Experiment gives Sn (I41/amd) a Poisson's ratio of 0.33 (293 K, annealed), a Knoop hardness of 7.1 kgf/mm² (100 g load, mechanically polished), a longitudinal speed of sound of 3.32 km/s (polycrystal, 295 K), a transverse speed of sound of 1594 m/s, or 1.594 km/s (293 K) and a Debye temperature of 196 K (calorimetric). When hexagonal diamond Sn in P63/mmc is calculated with GFN1-xTB (tight binding), the C44 is 17.71 GPa, the νH is 0.340, the theoretical Vickers hardness (Hv, empirical model) is 3.117 GPa, the polycrystalline longitudinal sound velocity is 3.865 km s⁻¹, the transverse wave speed cT in a polycrystalline solid is 1.901 km s⁻¹ and the Debye temperature (elastic) is 195.2 K.

When Cr3Si-type Mo₃Si is calculated with TPSS (remark: doubtful), the density of states within about 0.2 eV of the Fermi energy is 0.502 states/eV per atom.

We ran LDA on defect chalcopyrite ZnGa₂S₄ and found that its calculated band gap Eg is 2.20 eV.

We ran PW91 on V₂Al₅ in P4/mbm, no. 127 (uniaxial [100] strain of +1%) and found that its density of states within about 0.4 eV of the Fermi energy is 0.600 states/eV per atom.

When ordered Ga₀.₇₅Al₀.₂₅N in P-43m, no. 215 is calculated with SevenNet-0+D3(BJ) (machine-learned potential), the cell volume per atom is 11.2 Å³ per atom.

When a 2D sheet of CuCoSeTe (lattice parameters set to FeCoSeTe values) is calculated with revPBE, the net magnetization is 0.60 μB/atom.

When ordered Mo₀.₅W₀.₅O₃ in P4/mmm, no. 123 (+0.5% (001) biaxial strain) is calculated with PBEsol, the cell volume per atom is 13.8 Å³ per atom.

We ran PW91 on MoTiSi₂ in P-6m2, no. 187 and found that its formation enthalpy is -0.34 eV/atom.

In experiments on CdTe (F-43m), the volume is 34.01 Å³/atom (diffraction). We ran Stillinger-Weber (force field) on wurtzite CdTe and found that its cell volume per atom is 34.4 Å³ per atom.

We ran AM05 on CoRuTa₄ in P4/mmm, no. 123 and found that its net magnetization is 0.04 μB/atom.

Measurements on MgWO4 (P2/c) find an optical gap of 4.17 eV (at an unstated temperature, by ultraviolet–visible spectroscopy, on a sample made by solid-state reaction). We ran PBEsol on wolframite-type MgWO4 in P2/c (-3% biaxial strain in the (010) plane, other dimensions held) and found that its calculated lowest direct bandgap is 3.367 eV.

When ZrC (NaCl type, Fm-3m) is measured, the formation enthalpy is -45 kcal/mol. We ran PBE on ZrC in P6₃mc, no. 186 (remark: doubtful: it includes the strain energy of another functional's geometry) and found that its formation enthalpy is -0.38 eV/atom.

When Ni₅Pd in P-3m1, no. 164 is calculated with MACE-MPA-0 (machine-learned potential) (remark: without LO-TO splitting), the highest phonon wavenumber at q = 0 (without LO–TO splitting) is 279 cm⁻¹.

When Ge₃SSeTe in P3m1, no. 156 is calculated with LDA, the formation enthalpy is -0.19 eV/atom.

We ran PET-OMAD-S (machine-learned potential) on ordered Sn₀.₁₂₅Si₀.₈₇₅C in R3m, no. 160 and found that its cell volume per atom is 11.0 Å³ per atom.

We ran SevenNet-0 (machine-learned potential) on FeNi5O6 in C2/m (remark: not the ground state; without LO-TO splitting) and found that its highest phonon wavenumber at q = 0 (without LO–TO splitting) is 519 cm⁻¹.

When Ga₆N₅P in Cm, no. 8 is calculated with GFN1-xTB (tight binding), the bulk modulus is 86 GPa.

When a 2D sheet of Sb₂SSeTe is calculated with MACE-MPA-0 (machine-learned potential) (remark: without LO-TO splitting), the highest phonon wavenumber at q = 0 (without LO–TO splitting) is 224 cm⁻¹.

We ran PBEsol on W₃TaSi₈ in Immm, no. 71 and found that its cell volume per atom is 13.6 Å³ per atom.

When Zn₂Ge₃Cu₃O₈ in P4mm, no. 99 is calculated with LDA (remark: doubtful: it relaxed to a cell whose proportions differ from the given one's by over 8%), the formation enthalpy is -1.02 eV/atom.

We ran PET-MAD-S 1.6 (machine-learned potential) on ordered Ba₀.₅Ca₀.₅TiO₃ in Amm2, no. 38 (-0.5% (001) biaxial strain) and found that its total energy per atom referenced to zero strain is 0.672 meV per atom and its average in-plane stress (σxx + σyy)/2 (tensile > 0) is -1.779 GPa.

We ran PBE on ordered Ge₀.₂Si₀.₈C in I-4, no. 82 (remark: doubtful) and found that its electron band mass is 0.30 m₀.

When In₃GaN₃As in P3m1, no. 156 (+1% (11-20) biaxial strain) is calculated with GFN1-xTB (tight binding) (remark: without LO-TO splitting), the highest phonon wavenumber at q = 0 (without LO–TO splitting) is 443 cm⁻¹.

When In₂YAlN₄ in Cm, no. 8 is calculated with revPBE, the hole eff. mass (directional harmonic avg.) is 1.458 m₀.